{"compound": "(013)-oriented HfCuSi surface", "space_group": "Pnma, orthorhombic", "method": "r2SCAN meta-GGA", "surface energy σ [J/m²]": 2.07}
{"compound": "BaFeTeO6", "space_group": "P312, trigonal", "system": "start: r²SCAN+U", "method": "DFT (r²SCAN+U)", "Hubbard-corrected r2SCAN band gap underlying one-shot GW [eV]": 0.46}
{"compound": "Ag3SbO4", "space_group": "P-3m1", "method": "r2SCAN meta-GGA", "net spin moment [μB/atom]": 0.00}
{"compound": "(210)-oriented L21 Cu2TiIn surface", "method": "r2SCAN meta-GGA", "surface energy σ [J/m²]": 1.67}
{"compound": "SbAs3Te6", "space_group": "Cm", "system": "light: sun, lifetime: 1, gap: HSE06, bands: semilocal", "method": "AMSET (on r²SCAN's bands)", "electron mobility (μ_e) of the cell's absorber [cm² V⁻¹ s⁻¹]": 164.9, "hole mobility (μ_h) of the cell's absorber [cm² V⁻¹ s⁻¹]": 145.9}
{"compound": "ScSeS", "space_group": "P-1, triclinic", "method": "r²SCAN+rVV10", "volumetric mass density [g/cc]": 4.09, "energy above the lowest-energy combination of other phases [meV/atom]": 54, "cohesive energy [eV per atom]": 5.04}
{"compound": "MnIr8", "space_group": "I4/mmm, tetragonal", "method": "r2SCAN meta-GGA", "volumetric mass density [g/cc]": 20.87, "energy above the lowest-energy combination of other phases [meV/atom]": 26, "cohesive energy [eV per atom]": 6.79, "DOS(E_F) [per eV per atom]": 0.71}
{"compound": "(101)-oriented ordered MgSe0.2S0.8 surface", "space_group": "C2/m, monoclinic", "method": "r2SCAN meta-GGA", "surface energy σ [J/m²]": 0.46}
{"compound": "Sr3(AsO4)2", "space_group": "R-3m, rhombohedral", "method": "r²SCAN+rVV10", "net spin moment [μB/atom]": 0.00}
{"compound": "Sc7GeS5", "space_group": "Cmcm, orthorhombic", "method": "r2SCAN meta-GGA", "net spin moment [μB/atom]": 0.00}
{"compound": "MgHg2Cd2Te5", "space_group": "I-4m2", "method": "HSE06 hybrid DFT", "calculated minimum direct band gap [eV]": 1.16}
{"compound": "(331)-oriented TbMgCo4 surface", "space_group": "F-43m, cubic", "method": "r2SCAN meta-GGA", "surface energy σ [J/m²]": 1.72}
{"compound": "FeAl2O4", "space_group": "I41/amd, tetragonal", "measured": "FeAl2O4 (hercynite, spinel, Fd-3m): density = 4.265 g/cm³ (298 K, X-ray diffraction)", "method": "r²SCAN+U", "volumetric mass density [g/cc]": 4.26, "energy above the lowest-energy combination of other phases [meV/atom]": -7}
{"compound": "Zr2Ge", "space_group": "Pnma, orthorhombic", "method": "r2SCAN meta-GGA", "shear modulus of elasticity [GPa]": 58, "E [GPa]": 150}
{"compound": "FeCo3Ni3", "space_group": "P63/m, hexagonal", "method": "r2SCAN meta-GGA", "net spin moment [μB/atom]": 1.45}
{"compound": "Bi2Sn2Te5", "space_group": "P-3m1, trigonal", "method": "HSE06 with spin-orbit coupling", "calculated band-gap energy [eV]": 0.00}
{"compound": "TcCuAl2", "space_group": "P4/mmm", "method": "r2SCAN meta-GGA", "volumetric mass density [g/cc]": 6.73, "energy above the lowest-energy combination of other phases [meV/atom]": -12, "cohesive energy [eV per atom]": 4.76, "DOS(E_F) [per eV per atom]": 0.30}
{"compound": "Ti3TeS5", "space_group": "P3m1", "method": "r2SCAN meta-GGA", "net spin moment [μB/atom]": 0.00}
{"compound": "Ba5SrO6", "space_group": "C2/m, monoclinic", "method": "r2SCAN meta-GGA", "bulk modulus [GPa]": 78}
{"compound": "K6MgCl8", "space_group": "Fm-3m, cubic", "method": "r2SCAN meta-GGA", "bulk modulus [GPa]": 18}
{"compound": "Pr2Ir2Ga", "space_group": "C2/c", "method": "HSE06 hybrid DFT", "remark": "4f levels left out", "calculated band-gap energy [eV]": 0.00}
{"compound": "GdZnGa", "space_group": "P63/mmc", "system": "(0001) surface", "method": "r2SCAN meta-GGA", "surface energy σ [J/m²]": 1.20}
{"compound": "ScSBr", "space_group": "Pmmn", "method": "diffusion Monte Carlo on cohesion (with LDA's fixed nodes, against r²SCAN)", "DMC correction to the cohesive energy [eV per atom]": -0.05}
{"compound": "Gd3Ag4Cd2", "space_group": "I4/mmm, tetragonal", "method": "r2SCAN meta-GGA", "remark": "the magnetic order is undecided", "net spin moment [μB/atom]": 0.00}
{"compound": "Cd7ZnTe8", "space_group": "F-43m", "method": "G0W0 with spin-orbit coupling", "calculated band-gap energy [eV]": 1.54}
{"compound": "(10-16)-oriented TlY4S3 surface", "space_group": "P63/mmc, hexagonal", "method": "r2SCAN meta-GGA", "surface energy σ [J/m²]": 0.98}
{"compound": "SiClF3", "space_group": "Cmc21", "system": "(100) surface", "method": "r²SCAN+rVV10", "surface energy σ [J/m²]": 0.09}
{"compound": "Li8Fe4O11", "space_group": "P1, triclinic", "method": "r²SCAN+U", "site magnetic moment (max.) [Bohr magnetons]": 3.93, "saturation magnetization [T]": 0.00, "energetic preference for ferromagnetism over the lowest-lying alternative ordering [meV per magnetic atom]": -20}
{"compound": "BaAuP", "space_group": "P63/mmc, hexagonal", "method": "r2SCAN meta-GGA", "net spin moment [μB/atom]": 0.00}
{"compound": "Co4Pd3", "space_group": "I4/mmm, tetragonal", "method": "r2SCAN meta-GGA", "mean atomic volume [A^3/atom]": 12.7}
{"compound": "Ni3Rh13", "space_group": "Amm2, orthorhombic", "method": "r2SCAN meta-GGA", "volumetric mass density [g/cc]": 11.84, "energy above the lowest-energy combination of other phases [meV/atom]": 33, "cohesive energy [eV per atom]": 5.26, "DOS(E_F) [per eV per atom]": 1.20}
{"compound": "NaAlSiO4", "space_group": "Pca21", "measured": "volume = 13.26 Å³/atom (diffraction)", "method": "r²SCAN+rVV10", "mean atomic volume [A^3/atom]": 13.1}